Calculated properties

At the r²SCAN level, ScAlN2 (P3m1, trigonal) shows a lattice parameter a of 3.305 angstrom and a c-axis lattice parameter of 10.47 angstrom.
At the r²SCAN level, InGa7N8 (Pm, monoclinic) shows a lattice parameter a of 5.598 angstrom, a length of lattice vector b of 3.223 angstrom and a c-axis lattice parameter of 10.52 angstrom.
According to r²SCAN, Ta3W5C3N5 (Pm, monoclinic) has a lattice parameter a of 7.567 angstrom, a length of lattice vector b of 3.330 angstrom and a c-axis lattice parameter of 7.980 angstrom.
According to r²SCAN, Sr2TiOsO6 (Fm-3m, cubic) has a lattice parameter a of 7.843 angstrom.
At the GGA-PBEsol level, PbRuTeO6 (P312, trigonal) shows a lattice parameter a of 5.263 angstrom, a c-axis lattice parameter of 5.306 angstrom, a D_calc of 6.937 g/cm3, a mean nearest-neighbour (NN) spacing of 2.035 angstrom and a closest atom–atom distance of 1.972 angstrom.
According to GGA-PBEsol, iron on the aluminum site in Ag9Al2Sn (P4/mmm, tetragonal) (1 out of 4) has a lattice parameter a of 4.098 angstrom, a c-axis lattice parameter of 11.99 angstrom, an average of the 12 shortest interatomic distances from the doping site of 2.838 angstrom and a per-atom volume change ΔV/V_0 of -0.614 %.
According to GGA-PBEsol, Ni12AlAs3 (P4/mmm) has a lattice parameter a of 3.532 angstrom and a c-axis lattice parameter of 14.14 angstrom.
According to r²SCAN, strontium on the potassium site in K2MgSnTe4 (I-42m, tetragonal) (1 out of 8) has a lattice parameter a of 8.629 angstrom, a c-axis lattice parameter of 7.365 angstrom, an average of the 10 shortest interatomic distances from the doping site of 3.637 angstrom and a per-atom volume change ΔV/V_0 of -1.851 %.
According to GGA-PBEsol, Co substituting for Ni (next to 2 Ir and 10 Ni) in IrNi7 (Fm-3m) (1 in 28) has a lattice parameter a of 7.051 angstrom, an average of the 12 shortest interatomic distances from the doping site of 2.486 angstrom and a per-atom volume change ΔV/V_0 of 0.016 %.
According to r²SCAN, fluorine on the oxygen site (site 1 of 3) in CdZn2O3 (Cc, monoclinic) (1 out of 18) has a lattice parameter a of 5.791 angstrom, a length of lattice vector b of 10.12 angstrom, a c-axis lattice parameter of 5.750 angstrom, an average of the 4 shortest interatomic distances from the doping site of 2.225 angstrom and a per-atom volume change ΔV/V_0 of 1.415 %.
At the GGA-PBEsol level, HgMg4SeTe4 (Cm, monoclinic) shows a lattice parameter a of 7.794 angstrom, a length of lattice vector b of 4.509 angstrom, a c-axis lattice parameter of 18.46 angstrom, a D_calc of 4.586 g/cm3, a mean nearest-neighbour (NN) spacing of 2.725 angstrom and an average bond length from Mg to its 4 closest atoms of 2.745 angstrom.
At the GGA-PBEsol level, NdRuAsO (P4/nmm, tetragonal) shows a lattice parameter a of 4.041 angstrom, a c-axis lattice parameter of 8.145 angstrom, a D_calc of 8.397 g/cm3, a mean nearest-neighbour (NN) spacing of 2.358 angstrom and a closest atom–atom distance of 2.307 angstrom. As measured, it has a = 4.079 Å.
At the GGA-PBEsol level, Rh2NiSn (Fm-3m) shows a lattice parameter a of 6.107 angstrom, a D_calc of 11.17 g/cm3, a mean nearest-neighbour (NN) spacing of 2.645 angstrom and a closest atom–atom distance of 2.645 angstrom. In the lab, it shows a = 6.136 Å (L2_1 Heusler, 293 K).
According to r²SCAN, SnHfSi2O7 (C2) has a lattice parameter a of 7.013 angstrom, a length of lattice vector b of 8.667 angstrom, a c-axis lattice parameter of 4.661 angstrom and an interaxial angle β in the conventional cell of 100.5 °.
According to r²SCAN, sulfur on the tellurium site in Pb4Se3Te (Cmmm, orthorhombic) (1 out of 4) has a lattice parameter a of 8.811 angstrom, a length of lattice vector b of 12.47 angstrom, a c-axis lattice parameter of 4.407 angstrom, an average of the 6 shortest interatomic distances from the doping site of 3.040 angstrom and a per-atom volume change ΔV/V_0 of -1.682 %.
At the r²SCAN level, magnesium on the germanium site in Ni2Ge (P63/mmc, hexagonal) (1 out of 12) shows a lattice parameter a of 3.992 angstrom, a c-axis lattice parameter of 5.029 angstrom, an average of the 11 shortest interatomic distances from the doping site of 2.575 angstrom and a per-atom volume change ΔV/V_0 of 0.524 %.
According to r²SCAN, Mo2Si (I4/mcm, tetragonal) has a lattice parameter a of 5.931 angstrom and a c-axis lattice parameter of 4.921 angstrom.
According to r²SCAN, Mg4Pd3 (R-3, rhombohedral) has a lattice parameter a of 11.96 angstrom and a c-axis lattice parameter of 5.543 angstrom.
According to r²SCAN, Pd3NiS4 (P42/m, tetragonal) has a lattice parameter a of 6.396 angstrom, a c-axis lattice parameter of 6.543 angstrom, a D_calc of 6.281 g/cm3, a mean nearest-neighbour (NN) spacing of 2.248 angstrom and an average bond length from Ni to its 4 closest atoms of 2.190 angstrom.
At the GGA-PBEsol level, gadolinium on the titanium site in geikielite (MgTiO3) (1 out of 8) shows a lattice parameter a of 5.120 angstrom, a c-axis lattice parameter of 13.87 angstrom, an average of the 6 shortest interatomic distances from the doping site of 2.216 angstrom and a per-atom volume change ΔV/V_0 of 2.827 %.
At the r²SCAN level, Mg2Pb2Se3Te (P1) shows a lattice parameter a of 4.171 angstrom, a length of lattice vector b of 7.239 angstrom and a c-axis lattice parameter of 7.593 angstrom.
According to r²SCAN, magnesium on the beryllium site (next to 4 Te) in Be2Hg2STe3 (Pmm2, orthorhombic) (1 out of 8) has a lattice parameter a of 4.153 angstrom, a length of lattice vector b of 4.237 angstrom, a c-axis lattice parameter of 12.23 angstrom, an average of the 4 shortest interatomic distances from the doping site of 2.730 angstrom and a per-atom volume change ΔV/V_0 of 2.675 %.
According to r²SCAN, InGa6P2As5 (Cm, monoclinic) has a lattice parameter a of 17.48 angstrom, a length of lattice vector b of 4.008 angstrom and a c-axis lattice parameter of 9.818 angstrom.
At the HSE06+D3 level, cinnabar-type HgSe (P3221) shows a lattice parameter a of 4.386 angstrom and a c-axis lattice parameter of 9.811 angstrom.